According to GGA-PBEsol, monoclinic ordered Au2Zn0.5Cd0.5SiSe4 [#6] (remark: doubtful) has a directionally averaged hole effective mass (harmonic mean) of 0.527 m₀.
At the GGA-PBEsol level, a neutral strontium antisite on the tantalum site (Sr_Ta) in tetragonal SrTaIr [#129] (24-atom simulation cell) shows a DOS near EF (about ±0.4 eV) of 0.807 states/eV per atom.
According to GGA-PBEsol, La5Sn3Br [P63/mcm] has a DOS near EF (about ±0.4 eV) of 0.865 states/eV per atom.
At the r²SCAN level, a neutral arsenic antisite on the aluminum site (As_Al) (site 4 of 4) in orthorhombic Al6AsSb5 [#25] (48-atom simulation cell) shows a theoretical maximum bandgap in the neighbourhood of the Fermi energy of 1.029 eV and a theoretical ε(lowest unoccupied) − ε(highest occupied) of 1.029 eV.
According to HSE, trigonal CaCu2S2 [#164] has a theoretical lowest direct bandgap of 2.377 eV.
According to r2SCAN+D3(BJ), a neutral palladium antisite on the silver site (Pd_Ag) in tetragonal ScPd2Ag [#123] (vs. pure elements, 32 atoms/cell) has an E_form of -1.34 eV.
At the GGA-PBEsol level, RuAgO4 [P-1] shows a cell volume per atom of 12.2 A^3/atom.
At the HISS level, Au substituting for Bi in Mg3Rh3Bi [R-3m] (1 in 4) shows a DOS near EF (about ±0.4 eV) of 0.161 states/eV per atom.
According to GGA-PBEsol, WMoSiGe3 [Amm2] has a reflectance at 589 nm of 57.09 %, a refractive index at a wavelength of 589 nm of 5.889, a 589 nm extinction coefficient of 2.728, a refractive index at a wavelength of 193 nm of 2.236 and a 193 nm extinction coefficient of 4.062.
According to r2SCAN+D3(BJ), monoclinic MoWVSe6 [#8] has a mass per unit volume of 7.287 g/cm3, a mean nearest-neighbor separation of 2.501 Å, an a-axis lattice constant of 13.01 Å, a unit-cell edge length b of 3.306 Å, a length of lattice vector c of 9.989 Å and a cell angle beta (conventional cell) of 121.4 °.
At the TM level, an arsenic-on-tin substitution (As_Sn) in triclinic KSnH [#2] (1 of 12 replaced) shows a theoretical maximum bandgap in the neighbourhood of the Fermi energy of 0.216 eV and a theoretical ε(lowest unoccupied) − ε(highest occupied) of 0.000 eV.
According to r²SCAN, an arsenic-on-silicon substitution (As_Si) in ilmenite-type zinc metasilicate [#148] (1 of 8 replaced) has a theoretical maximum bandgap in the neighbourhood of the Fermi energy of 2.569 eV and a theoretical ε(lowest unoccupied) − ε(highest occupied) of 0.328 eV.
According to PET-OMat-S (machine-learned potential), orthorhombic ordered CaPb2TeSe1.5S0.5 [#47] has a polycrystalline transverse sound velocity of 1.912 km/s and a Debye temperature from elastic constants of 202.8 K.
At the r2SCAN+D3(BJ) level, a neutral tellurium monovacancy (V_Te) in trigonal Hf2ZrS4Te2 [#164] (36-atom simulation cell) shows a mean radial shift ⟨Δr⟩ of the defect's first neighbours (negative if inward) of -0.007 Å and a maximum host-atom displacement of 0.054 Å.
According to GGA-PBEsol, hexagonal tin dioxide (SnO2) [#180] has a heat of formation of -1.29 eV atom⁻¹. Measurements on SnO2 (tetragonal, P42/mnm) find a formation enthalpy of -580.7 kJ/mol, or -2.006 eV/atom (298 K).
At the r²SCAN level, PbGeSi7C [Pm] shows a heat of formation of 0.29 eV atom⁻¹.
According to HSE, the (100) surface of CaAuCuGe2 [I-4m2] (8.5 Å film) (remark: doubtful: it includes the strain energy of another functional's geometry) has an E_surf of 0.96 J/m^2.
According to HSE, the (11-20) surface of rhombohedral ordered InP0.25Sb0.75 [#160] (film thickness 4.5 Å) has a conduction band minimum below the vacuum level of 3.50 eV.
At the r²SCAN level, a zirconium-on-hafnium substitution (Zr_Hf) in tetragonal Hf4CuSi [#124] (1 of 16 replaced) shows a substitutional energy of -0.04 eV.
According to r²SCAN, Sr substituting for Na in NaLi2CrO4 [I-42m] (1 in 4) (remark: doubtful) has a substitutional energy of -2.33 eV.
According to r2SCAN+SOC, a neutral zirconium monovacancy (V_Zr) (site 1 of 2) in monoclinic Zr4N5 [#12] (27-atom simulation cell) has a DOS near EF (about ±0.4 eV) of 0.355 states/eV per atom.
According to GGA-PBEsol, Cr substituting for Cu in a sheet of CuGeO3 (1 in 6) (remark: doubtful: differences from other cells or methods may come from unequal k-meshes, smearings or other settings) has a largest single-site spin moment (m_max) of 2.466 μ_B.
According to SG4, the (010) surface of orthorhombic V4Pd [#69] (film thickness 8.5 Å) has an electron work function of 4.74 eV.
According to HISS, a neutral zirconium self-interstitial (Zr_i) in hexagonal Zr5Sn3N [#193] (36-atom simulation cell) has a DOS near EF (about ±0.4 eV) of 0.382 states/eV per atom.
According to HISS+SOC, the (11-20) surface of rhombohedral cesium tribromide (CsBr3) [#166] (film thickness 6.4 Å) has a conduction band minimum below the vacuum level of 4.03 eV.
According to DFT-LDA, In7P2As2Sb3 [Cm] has a theoretical ε(lowest unoccupied) − ε(highest occupied) of 0.000 eV.
According to r²SCAN, LaCuS2 [R-3m] has a cell volume per atom of 29.5 A^3/atom. In experiments on LaCuS2 (P21/c), the volume is 20.86 Å³/atom (diffraction).
At the mBEEF level, monoclinic Ti4NbNi3Ge4 [#6] shows a DOS near EF (about ±0.4 eV) of 0.679 states/eV per atom.
At the r²SCAN level, BaLaSi2 [Cmcm] shows a heat of formation of -0.67 eV atom⁻¹.
At the vdW-DF-cx level, the (110) surface of monoclinic Zr8N2O3 [#12] (film thickness 5.5 Å) shows an electron work function of 2.67 eV.
According to GGA-PBEsol, the (010) surface of orthorhombic CN [#58] (film thickness 10.6 Å) has an E_surf of 2.11 J/m^2.
At the r2SCAN+rVV10 level, a neutral I vacancy in Cs2ZrBr5I [I4mm] (36-atom cell) shows a total spin moment per cell of 1 μ_B and a largest single-site spin moment (m_max) of 0.386 μ_B.